Simulation summary

Calculations on RuCoPtNi [Pmmm] (keeping the FeCoPtNi lattice) with DFT-PBEsol yield a density of states within about 0.2 eV of the Fermi level of 1.555 states/eV per atom, a spin polarisation near the Fermi level of -11.89 % and a largest spin moment on one atom of 1.194 μB.
With DFT-PBEsol, we obtain for Mn$_{2}$SeTe [R3m] (ferromagnetically ordered) a volume of 27 Å³ per atom.
Calculations on Mn$_{2}$Fe$_{4}$CdPb [R-3m] (keeping the Mn$_{2}$Fe$_{4}$CdGe lattice) with DFT-PBEsol yield a density of states within about 0.2 eV of the Fermi level of 1.329 states/eV per atom, a spin polarisation near the Fermi level of -25.36 % and a largest spin moment on one atom of 2.243 μB.
With PBE+D3(BJ), we obtain for AgCuN [P63/mmc] a volume of 13 Å³ per atom.
Calculations on HfZrAu$_{2}$Al$_{2}$ [P-62m] with DFT-PBE (remark: doubtful: it includes the strain energy of another functional's geometry) yield a formation energy of -0.6 eV per atom.
In experiments on CuCl (F-43m), the band gap is 3.4 eV. Calculations on gamma-copper monochloride with B3LYP yield a calculated band gap of 2.3 eV.
Calculations on TaTiRe$_{2}$ [P2/m] (-1% biaxial strain parallel to (001)) with DFT-PBE yield a volume of 16 Å³ per atom.
In the lab, unstrained TiO2 (P42/mnm) shows a volume of 10.39 Å³/atom (diffraction). Calculations on titanium(IV) oxide(B) (+2% strain applied along the [010] axis) with GFN1-xTB (tight binding) yield a volume of 11 Å³ per atom.